Calculated properties

[DFT (r2SCAN)] hexagonal GdNi2Zn3 (P6/mmm) (remark: the magnetic order is undecided): max. atomic moment = 7.14 μB, net magnetization = 0.98 T, modulus of the electron spin polarization P(EF) = 13 %, energy change from FM to the most stable non-FM ordering = 3 meV per magnetic atom
[r²SCAN+U] orthorhombic FeAs3O6 (Cmc21) (remark: the magnetic order is undecided): max. atomic moment = 3.69 μB, net magnetization = 0.37 T, energy change from FM to the most stable non-FM ordering = 0.0 meV per magnetic atom
[DFT (r2SCAN)] cubic Ni (Fm-3m): max. atomic moment = 0.81 μB, net magnetization = 0.82 T, modulus of the electron spin polarization P(EF) = 76 %, energy change from FM to the most stable non-FM ordering = 92.3 meV per magnetic atom; vs measured: ordered moment 0.6 μB (for Ni, reduced to saturation at 0 K), saturation magnetisation 0.609 T (300 K)
[r²SCAN+rVV10] tetragonal NiTe (P4/nmm): max. atomic moment = 0.48 μB, net magnetization = 0.00 T, modulus of the electron spin polarization P(EF) = 0.00 %, energy change from FM to the most stable non-FM ordering = -9 meV per magnetic atom
[r²SCAN+rVV10] monoclinic Na3ZnF6 (P21/c) (remark: the magnetic order is undecided): max. atomic moment = 0.31 μB, net magnetization = 0.10 T, energy change from FM to the most stable non-FM ordering = 2 meV per magnetic atom
[DFT (r2SCAN)] orthorhombic Mn3Fe3Cu2 (Pmmm) (remark: the magnetic order is undecided): max. atomic moment = 3.69 μB, net magnetization = 1.31 T, modulus of the electron spin polarization P(EF) = 49 %, energy change from FM to the most stable non-FM ordering = -9 meV per magnetic atom
[DFT (r2SCAN)] FeSc24Se23S24 (P1): max. atomic moment = 2.71 μB, net magnetization = 0.02 T
[DFT (r2SCAN)] C14 ScFe2 (P63/mmc): max. atomic moment = 2.49 μB, net magnetization = 0.91 T, modulus of the electron spin polarization P(EF) = 50 %, energy change from FM to the most stable non-FM ordering = 102 meV per magnetic atom; vs measured: net moment 0.773 μB/atom (at 4 K, from magnetisation isotherms, on a powder)
[DFT (r2SCAN)] trigonal Zn17CoW18N36 (P-3m1) (remark: the magnetic order is undecided): max. atomic moment = 2.44 μB, net magnetization = 0.00 T, energy change from FM to the most stable non-FM ordering = -1 meV per magnetic atom
[DFT (r2SCAN)] MnAl3 (I4/mmm): max. atomic moment = 2.96 μB, net magnetization = 0.00 T, modulus of the electron spin polarization P(EF) = 0.00 %, energy change from FM to the most stable non-FM ordering = -47 meV per magnetic atom
[DFT (r2SCAN)] monoclinic Ca7Ir16NbO48 (C2/m) (remark: the magnetic order is undecided): max. atomic moment = 0.69 μB, net magnetization = 0.01 T, energy change from FM to the most stable non-FM ordering = -23 meV per magnetic atom
[DFT (r2SCAN)] tetragonal In31MoO32 (I4mm) (remark: the magnetic order is undecided): max. atomic moment = 1.52 μB, net magnetization = 0.03 T, energy change from FM to the most stable non-FM ordering = 0.0 meV per magnetic atom
[DFT (r2SCAN)] tetragonal Tm3UPt12 (P4/mmm) (remark: 4f moments left out; the magnetic order is undecided): max. atomic moment = 1.57 μB, net magnetization = 0.07 T, modulus of the electron spin polarization P(EF) = 24 %, energy change from FM to the most stable non-FM ordering = 1 meV per magnetic atom
[r²SCAN+rVV10] rhombohedral KNa2GdBr6 (R3) (remark: the magnetic order is undecided): max. atomic moment = 6.97 μB, net magnetization = 0.25 T, energy change from FM to the most stable non-FM ordering = 0.0 meV per magnetic atom
[DFT (PBEsol)] trigonal Sc35FeSb18P18 (P3m1): max. atomic moment = 1.74 μB, net magnetization = 0.00 T, modulus of the electron spin polarization P(EF) = 0.00 %, energy change from FM to the most stable non-FM ordering = -18 meV per magnetic atom
[hybrid DFT (HSE06)] In3VO6 (Ia-3): max. atomic moment = 1.59 μB, net magnetization = 0.00 T